(0001) Au8 Mg1 surface (space group P-31m, no. 162)
functional: r2SCAN
surface energy per unit area: 0.85 J/m^2

La3InBr3 (space group Pm-3m)
functional: r2SCAN+rVV10
net spin moment: 0.00 Bohr magnetons per atom

10^19.35 cm⁻³ Ga-doped Ge–50 at.% Si grown at a temperature of 900 °C
functional: r2SCAN
remark: in holes, at the solubility limit
log10 of the maximum achievable doping in cm⁻³: 20.70

Ti–GaP(110) junction with 3 ML of AlP inserted at the interface
functional: PBEsol line-up and work functions (HSE06 valence edge cancels)
index of interface behaviour S: 0.13

(110) K1 O3 Pa1 surface (space group Pm-3m, no. 221)
functional: r2SCAN+rVV10
surface energy per unit area: 1.21 J/m^2

O4 Sn2 Ti1 (space group P42/mbc, no. 135)
functional: HSE06
calculated smallest direct band-gap energy Eg,dir: 1.99 eV
calculated SOC-corrected band gap: 1.95 eV
measured: optical gap = 1.5 eV (roughly, the onset of the photovoltage, at an unstated temperature, by surface photovoltage spectroscopy, on a powder), band gap = 1.5 eV (powder, surface photovoltage spectroscopy)

Pb1 Pd1 Tl1 (space group Fmmm, no. 69)
functional: r2SCAN
ρ: 12.40 g/cm3
energy above the lowest-energy combination of other phases: 6 meV/atom
atomisation energy per atom: 3.19 eV atom⁻¹
Fermi-level density of states: 0.39 per eV per atom

rhombohedral lanthanum oxyfluoride
functional: PBE0
DFT-PBE0 energy gap Eg: 6.61 eV

(010) B2 Os2 Rh1 Y1 surface (space group Cmmm, no. 65)
functional: r2SCAN
surface energy per unit area: 2.26 J/m^2

PbTi2SnO6 (space group R3)
functional: r2SCAN+rVV10
net spin moment: 0.00 Bohr magnetons per atom

Cl3 I1 Th1 Zr3 (space group Pm, no. 6)
functional: optB86b-vdW
net spin moment: 0.00 Bohr magnetons per atom

GaAs–50% GaSb solid solution with 10^17.5 cm⁻³ Zn doping, grown at 550 °C (anion share 0.3)
functional: HSE (33% exact exchange) defect energies with PBEsol corrections in mass action
remark: an upper limit
log10 of the number of compensating elementary charges per cm³: 12

(110) Ge3 Pt1 Th1 surface (space group I4mm, no. 107)
functional: r2SCAN+rVV10
surface energy per unit area: 1.05 J/m^2

Bi1 Ta9 (space group C2/m, no. 12), ISPIN = 1
functional: r2SCAN+rVV10
ρ: 16.06 g/cm3
atomisation energy per atom: 7.71 eV atom⁻¹
Fermi-level density of states: 1.021 per eV per atom

ZnAl2Te4 (space group Pc)
functional: r2SCAN
ρ: 4.78 g/cm3
energy above the lowest-energy combination of other phases: 6 meV/atom
atomisation energy per atom: 3.11 eV atom⁻¹
measured: ZnAl2Te4 (phase not stated): density = 4.95 g/cm³ (defect chalcopyrite structure uncertain)

CaB2 (space group P6/mmm)
functional: PBE
ρ: 2.80 g/cm3
energy above the lowest-energy combination of other phases: 187 meV/atom
atomisation energy per atom: 4.94 eV atom⁻¹
Fermi-level density of states: 0.32 per eV per atom